Simulation summary

compound	space group	system	functional	remark	result	measured
orthorhombic LaIr2B2	Fddd, No. 70	-	LDA	-	average volume per atom 14.9 A^3/atom	-
monoclinic Cd2Sn3O8	C2/m, No. 12	at a pressure of 6 GPa	r²SCAN	-	ε(0) 9.4	-
CsVI3	P63/mmc	-	SCAN+rVV10	not the ground state	maximum local spin moment 2.654 μB	ordered moment = 1.6 μB (CsNiCl3 type, for V, extrapolated to 0 K)
triclinic BeCdGeSO3	P1, No. 1	-	SCAN0	-	average volume per atom 14.0 A^3/atom	-
Ga3AlSb4	P-43m	at 2 GPa	r²SCAN	doubtful: the differences between the cells may be largely numerical noise or rounding	minimum optical phonon frequency ω_min at the Γ point (imaginary modes negative) 36.49 cm^-1	-
rhombohedral GeTiO3	R-3, No. 148	-	GGA-PBEsol	-	isotropic shear modulus μ (Hill approximation) 20.92 GPa; Young's modulus (Voigt–Reuss–Hill average) 53.15 GPa; C11 195.9 GPa; C12 57.40 GPa; C13 6.16 GPa	-
monoclinic Be3CdSe2Te2	C2, No. 5	-	r²SCAN	-	calculated energy band gap 2.62 eV	-
CaZn2Al2	Fmmm	-	HSE12	-	average volume per atom 19.5 A^3/atom	-
monoclinic RbSnH	P21/m, No. 11	-	GGA-PBEsol	-	hole effective mass m_h* harmonically averaged over directions 0.634 m0; isotropic shear modulus μ (Hill approximation) 8.10 GPa; Young's modulus (Voigt–Reuss–Hill average) 20.45 GPa; Hill-averaged Poisson ratio 0.263; longitudinal acoustic velocity (polycrystalline average) 2.541 km s⁻¹	-
orthorhombic KNaAu2S2	Amm2, No. 38	-	GGA-PBEsol	-	CBM effective mass 0.43 m0	-
orthorhombic Eu2SeTe	Pmmn, No. 59	-	sX-LDA	-	maximum local spin moment 6.705 μB	-
orthorhombic AgI	Cmme, No. 67	-	rVV10	-	average volume per atom 34.9 A^3/atom	AgI (P6mm): volume = 34.45 Å³/atom (diffraction)
CsRbBr2	R-3m	at 3 GPa	GGA-PBEsol	-	average volume per atom 37.1 A^3/atom	-
tetragonal ZrTaSi	I4/mmm, No. 139	-	GGA-PBEsol	-	minimum optical phonon frequency ω_min at the Γ point (imaginary modes negative) 137.5 cm^-1	-
orthorhombic Sb2OSe2	Cmc21, No. 36	-	GGA-PBEsol	doubtful	one-third of the trace of the high-frequency dielectric tensor 19.51; directionally averaged long-wavelength refractive index 4.417	-
rhombohedral GaSb3Se4Te2	R3m, No. 160	-	r²SCAN	-	DOS near E_F (about ±0.2 eV) 0.052 states/eV per atom	-